{"compound": "monoclinic Ca1 Hf1 O3", "space_group": "C2/m", "method": "SevenNet-0+D3(BJ) (machine-learned potential)", "volume [Å³/atom]": 14.0}
{"compound": "tetragonal Cu1 O2 Rb5 Te1", "space_group": "P4/mmm", "method": "HISS", "volume [Å³/atom]": 32.6}
{"compound": "orthorhombic B4 Co4 Mn3 Ni1", "space_group": "Amm2", "method": "SevenNet-0 (machine-learned potential)", "volume [Å³/atom]": 8.9}
{"compound": "zincblende BP", "system": "-2.4% uniaxial strain along [001]", "method": "DFT (r2SCAN)", "volume [Å³/atom]": 11.5, "experiment": "unstrained BP (F-43m): volume = 11.68 Å³/atom (diffraction)"}
{"compound": "Na4Li2PSb", "space_group": "Amm2", "method": "PET-OMat-S (machine-learned potential)", "volume [Å³/atom]": 24.3}
{"compound": "trigonal Ga5 In1 P5 Sb1", "space_group": "P3m1", "method": "vdW-DF3-opt1", "volume [Å³/atom]": 22.5}
{"compound": "tetragonal Rh3 Zn1", "space_group": "P4/mmm", "method": "DFT (PBEsol)", "volume [Å³/atom]": 13.4}
{"compound": "tetragonal Cd2 Ge1 Se4", "space_group": "I4̄2m", "method": "DFT (LDA)", "volume [Å³/atom]": 26.6}